compound, space group, system, method, remark, result, expt.
Na3HF2(001), No. 12, 19.0 Å slab, DFT (PBE), -, film thickness measured between the outermost atomic centers 18.09 Å; minimum nearest-neighbour distance 2.223 Å, -
BiSbSe2Te, -, sheet, vdW-DF-cx, -, E_vac − E_CBM 4.7 eV, -
AlZr2, No. 140, -, EAM (force field), -, V/N 21 Å³/atom, -
CuCaP(11-20), No. 194, 8.0 Å slab, optB86b-vdW, doubtful: it includes the strain energy of another functional's geometry, γ_surf 1.3 J m-2, -
MoNbN2, No. 156, "neutral molybdenum monovacancy (site 1 of 2), simulation box of 32 atoms", DFT (PBE), -, N(E) within ~0.4 eV of E_F 0.374 states/eV per atom, -
PdZnMg2(110), No. 225, 11.4 Å slab, r2SCAN meta-GGA, -, N(E) within ~0.2 eV of E_F 0.373 states/eV per atom, -
LaSc2S4I, P4/mmm, "neutral Sc vacancy, 32-atom cell, from the pure elements", DFT (PBE), doubtful: it includes the strain energy of another functional's geometry, defect formation energy 7.2 eV, -
NaK2SbS4, No. 121, -, SevenNet-l3i5 (machine-learned potential), -, Voigt–Reuss–Hill shear modulus 3.44 GPa; E_VRH 9.62 GPa; highest Γ-point phonon frequency of the simulation cell 362.0 cm⁻¹; VRH Poisson's ratio 0.397; polycrystalline longitudinal sound velocity 2.795 km/s; S-wave velocity of the polycrystalline material 1.153 km/s, -
HfPtSi, Pnma, "(010) surface, 7.8 Å film", PET-OMat-S (machine-learned potential), -, γ_surf 2.1 J m-2, -
zircon (ZrSiO4), -, "(110) face, 9.4 Å slab", DFT (PBEsol), -, ionisation energy 7.8 eV, -
β-Si3N4, P63/m, "(0001) surface, 5.8 Å film", DFT-LDA, -, ionisation energy 6.5 eV, -
Hf2ZrTa3N6, P3m1, -, PET-MAD-S 1.6 (machine-learned potential), -, ΔH_f -1.6 eV atom⁻¹, -
ordered Ga0.25Al0.75P0.25As0.75(11-20), No. 160, 6.0 Å slab, DFT (PBE), -, mean nearest-neighbour distance 2.425 Å; film thickness measured between the outermost atomic centers 4.565 Å; minimum nearest-neighbour distance 2.332 Å, -
ordered TlGaSe0.5Te1.5, No. 42, -, DFT-LDA, -, computed highest occupied to lowest unoccupied eigenvalue gap 0.173 eV, -
ordered SnS1.25Se0.75, No. 156, -, HSE06 hybrid DFT, -, computed max. energy gap near E_F 1.280 eV; computed highest occupied to lowest unoccupied eigenvalue gap 1.280 eV, "SnS1.25Se0.75 (alloy, P-3m1): optical gap = 1.71 eV (300 K, piezoreflectance)"
C54 TiSi2, Fddd, "(100) surface, 6.0 Å film", DFT (PBE), -, γ_surf 2.1 J m-2, -
B9GeAl2Sb12, No. 156, intermediate defect pair, r2SCAN meta-GGA, "doubtful: the cells may differ in a second way, such as a distortion that only some of them made, so their differences needn't come from the stated change", N(E) within ~0.4 eV of E_F 0.152 states/eV per atom, -
titanium(IV) selenide, -, "scandium substituting for titanium in a sheet, 14.3% Sc doping", DFT (PBEsol), -, work function φ 5.6 eV, -
Ti2IrPdSi4, Pm, "neutral Ti-on-Ir antisite, 32-atom cell, from the pure elements", DFT (PBEsol), -, defect formation energy -0.2 eV, -
CdPbSeTe(11-20), No. 160, 6.4 Å slab, HSEsol, -, E_vac − E_CBM 3.2 eV, -
ordered PbTe0.5Se0.5, No. 8, -, PET-OMAD-S (machine-learned potential), -, V/N 31 Å³/atom, -
In3PAs2, C2221, "(110) surface, 17.1 Å film", HSEsol, -, E_vac − E_CBM 3.9 eV, -
ordered Ba0.5Sr0.5ZrO3, No. 31, -, SevenNet-l3i5 (machine-learned potential), -, S-wave velocity of the polycrystalline material 3.665 km/s; Debye temperature Θ_D from the average sound velocity 494.0 K, -
chalcopyrite magnesium silicon arsenide, No. 122, "neutral antisite magnesium on the silicon sublattice, simulation box of 32 atoms", r2SCAN meta-GGA, "doubtful: the moment doesn't fit the electron count, so bands are partly filled on this k-mesh", total spin moment m_s of the cell 1.854 μ_B; maximum local spin moment 0.131 μ_B, -
InGaS3, R32, "(10-10) surface, 5.6 Å film", PBE+D4, -, ionisation energy 6.2 eV, -
TaS2, R-3m, "sheet, 1 layer", r2SCAN+rVV10, -, cleavage energy 0.4 J m-2, -
ordered Ga0.5Al0.5P0.75As0.25(010), No. 8, 5.9 Å slab, DFT (PBE), -, γ_surf 0.7 J m-2, -
Nb2GaC MAX phase, P63/mmc, "P substituting for C, 1 in 8", WC, doubtful: it includes the strain energy of another functional's geometry, substitutional energy 1.5 eV, -
ordered Hf0.25Zr0.75SnTe4, -, sheet, DFT (PBEsol), doubtful: it includes the strain energy of another functional's geometry, ΔH_f -0.4 eV atom⁻¹, -
Pd3PtSi2Ge2, No. 36, -, LAK, doubtful: it includes the strain energy of another functional's geometry, energy relative to the composition-weighted average of PtPd3Si4 and PtPd3Ge4 in their Cmc21 forms 13.43 meV per atom, -
Al2GaN3, No. 36, "neutral antisite nitrogen on the gallium sublattice, simulation box of 24 atoms", HSE06@PBE, -, computed highest occupied to lowest unoccupied eigenvalue gap 1.474 eV, -
MgHf2N3I, P4/mmm, "(110) surface, 11.2 Å film", DFT (PBE), -, work function φ 4.8 eV, -